First-principles data

According to DFT-HSE06, Cd2I2BrCl [Cmc21] has a calculated smallest direct band-gap energy Eg,dir of 3.14 eV, a bandgap calculated with spin–orbit coupling (SOC) of 3.07 eV, a ρ of 3.91 g/cm^3 and an energy relative to competing phases of 27 meV/atom.
At the DFT-HSE06 level, monoclinic N4 O3 Si3 Y2 [P2₁] shows a calculated smallest direct band-gap energy Eg,dir of 5.12 eV.
According to DFT-HSE06, ringwoodite (Mg₂SiO₄) has a calculated smallest direct band-gap energy Eg,dir of 7.07 eV. In the lab, Mg2SiO4 (Pnma) shows an optical gap of 8.4 eV (optical absorption and reflectivity).
According to DFT-HSE06, monoclinic Al2 Te3 [Cc] has a calculated smallest direct band-gap energy Eg,dir of 2.27 eV and a bandgap calculated with spin–orbit coupling (SOC) of 1.99 eV. When Al2 Te3 (hexagonal, P63mc) is measured, the band gap is 2.3 eV. When Al2 Te3 (phase not stated) is measured, the band gap is 2.5 eV.